Calculated properties

At the r²SCAN level, UBa2S6 in No. 137 (remark: with most of the surface rearranged) shows an equilibrium crystal shape (ECS) elongation of 1 and an ECS flatness of 1.42. According to a search for surface states (r2SCAN), CaZrN2 in R-3m has a calculated energy depth to which empty surface states extend into the bandgap of 0.00 eV, a calculated extent of occupied surface states into the band gap of 0.05 eV and a calculated total in-gap energy width of surface states of 0.05 eV. According to r²SCAN, Co2Si-type distrontium germanide has a magnetization M of 0.00 μB per atom. According to r²SCAN, GaCu3S4 in No. 31 has a density of 4.49 g/cm^3, an energy above the convex hull of competing phases of 14 meV/atom, an E_coh per atom of 3.79 eV per atom and a density of states at the Fermi energy of 0.67 per eV per atom. At the HSE06, as a correction to r2SCAN+rVV10 level, the (100) surface of Cu2ZnSiTe2S2 in C2 shows an ionisation energy calculated with HSE06 of 5.03 eV and an electron affinity χ of the lowest-energy surface calculated with HSE06 of 3.20 eV. According to HSE06, α-NaFeO2-type HfSrN2 in No. 166 has a calculated band gap of 1.19 eV. At the r2SCAN+rVV10 level, Nb4Bi5KO18 in No. 8 shows a bulk elastic modulus of 66 GPa. At the PBEsol level, 2H-cuprous aluminate shows a magnetization M of 0.00 μB per atom. According to PBEsol, Mg31Ru32SbP32 in Cm has a mean atomic volume of 14.5 Å^3/atom. At the r²SCAN level, Ba4Sb2O9 in No. 176 shows a ΔHf of -2.48 eV per atom. At the HSE06 level, maricite-type VMgAgO4 shows a calculated band gap of 3.82 eV. According to r²SCAN, an isolated I impurity in TaTiC2 in No. 123 has a C-site substitutional solution enthalpy of I of 6.56 eV, a C-site substitutional solution enthalpy of I at solute saturation of 7.41 eV and a volume change per I atom substituting for C of 20.8 Å3. According to r²SCAN, MgCdSeS in Pca21 has a density of 4.02 g/cm^3, an energy above the convex hull of competing phases of 36 meV/atom and an E_coh per atom of 3.25 eV per atom. At the r²SCAN level, InAgPu in No. 187 (remark: the magnetic order is undecided) shows a magnetization M of 0.00 μB per atom. According to r²SCAN, the (01-12) surface of Pb2HfZrO6 in R3 has an E_surf of 1.10 J/m2. According to r2SCAN+rVV10, CuGeAs2 in No. 122 has a rigidity modulus of 19 GPa and an elastic modulus (E) of 52 GPa. According to r²SCAN, the (10-10) surface of ZrOs2 in P63/mmc has a work function φ of 3.94 eV. According to r2SCAN+U+rVV10, the (001) surface of Cs4Cu3F10 in C2/m has an E_surf of 0.37 J/m2. At the r²SCAN level, Sc3N2 in R-3m shows an equilibrium crystal shape (ECS) elongation of 1, an ECS flatness of 1.18, a mean specific surface energy of the Wulff polyhedron of 1.337 J/m2 and a formation energy of a 5 nm nanoparticle of -1.571 eV per atom. According to r²SCAN, Ni16Mg6As7 in No. 225 has a ΔHf of -0.34 eV per atom. According to r2SCAN+rVV10, RuBi24Sb7S48 in No. 1 (remark: the magnetic order is undecided) has a magnetization M of 0.01 μB per atom. According to r2SCAN+rVV10, Au3LaSi2 in No. 12 has a mean atomic volume of 19.5 Å^3/atom. At the r2SCAN+rVV10 level, Sr2PtGe in P21/m shows a calculated band gap of 0.00 eV. At the an estimate of Ce³⁺'s light (PBEsol ΔSCF and a learned potential's force constants) level, calcite-type strontium carbonate shows an estimated Stokes shift for trivalent cerium of 0.19 eV and a predicted full width at half maximum of each of the two Ce³⁺ emission sub-bands at room temperature of 182 meV. At the r2SCAN+rVV10 level, CsThSe2 in P63/mmc shows a mean atomic volume of 33.2 Å^3/atom. In experiments on CuGaSeS (I-42d), the optical gap is 1.92 eV (absorption) and the optical gap is 1.92 eV (temperature not clearly stated, probably 77 K, absorption). According to HSE06, CuGaSeS in I212121 has a calculated direct band gap of 1.74 eV and a calculated Eg (with SOC) of 1.72 eV. According to r²SCAN, SrTi2Bi2O in P4/mmm has a bulk elastic modulus of 69 GPa. At the r²SCAN level, the (0001) surface of Al5Sr3 in No. 194 shows an E_surf of 0.60 J/m2. At the r2SCAN, without spin-orbit coupling, over all directions level, Sr2SnS4 in Ama2 shows an average electron effective mass of 0.56 m0. According to r²SCAN, Pt40Fe15Zr in No. 1 has a bulk elastic modulus of 228 GPa. At the RPBE level, the (114) surface of AlPt4Ni3 in No. 139 (slab: large) shows a H2O adsorption energy (RPBE) of -0.17 eV, a NH3 adsorption energy (RPBE) of -0.61 eV and an E_ads(H2O) − E_ads(NH3) (RPBE) of 0.45 eV. According to r2SCAN+rVV10, the (110) surface of CoY3O6 in No. 36 has an electron affinity (semilocal DFT) of 3.65 eV and a semilocal ionization energy of 4.62 eV.